formula  symmetry  case  method  atomic volume [Å^3/atom]  observed
TiPt2S5Se  Cm, #8  -0.75% uniaxial strain along [100]  PET-OMat-S+D3(BJ) (machine-learned potential)  18.3  -
Pt3PdSe8  P2/m, #10  -  rev-vdW-DF2  22.5  -
lithium aluminium oxide  R3m, #160  -  vdW-DF2  10.6  LiAlO2 (P41212): volume 10.43 Å³/atom (345 K, diffraction)
B2Al5As4Bi3  R3m, #160  at 1 GPa  PET-OMAD-S (machine-learned potential)  23.1  -
HgInTeI  P3m1, #156  -0.8% biaxial strain in the (0001) plane  HSE06+D3  37.0  -
PbHfS3  R3c, #161  -1.6% biaxial strain in the (0001) plane  DFT (r2SCAN)  23.5  unstrained PbHfS3 (Pnma): volume 23.40 Å³/atom (diffraction)
Pt3Pd4Ge4  P3m1, #156  -  DFT (r2SCAN)  16.7  -
SrPdP6  C2/m, #12  -  DFT (r2SCAN)  21.7  -